DFT results

DFT-HSE06 run on ordered chalcopyrite ZnSnP2, Zn-site Te, 25% Te doping finished: length of lattice vector a = 5.739 angstrom, c-axis lattice parameter = 11.57 angstrom, average of the 4 shortest interatomic distances from the doping site = 2.852 angstrom, volumetric strain based on volume per atom = 4.365 %
DFT-r2SCAN run on monoclinic Ba2Cd2As3 (C2/m) finished: length of lattice vector a = 17.33 angstrom, unit cell dimension b = 4.585 angstrom, c-axis lattice parameter = 12.82 angstrom; vs experiment: a = 17.188, b = 4.547, c = 12.725 Å (170 K, X-ray diffraction, on the paper's own axes)
r2SCAN+D3(BJ) run on Sn2Pt3S2Se8 (P3m1) finished: length of lattice vector a = 3.730 angstrom, c-axis lattice parameter = 27.89 angstrom
DFT-r2SCAN run on hexagonal Y2Co3Ge (P6_3/mmc) finished: length of lattice vector a = 5.217 angstrom, c-axis lattice parameter = 7.869 angstrom, crystal density = 7.649 g cm⁻³, ⟨dNN⟩ = 2.623 angstrom, separation of the closest pair of atoms = 2.501 angstrom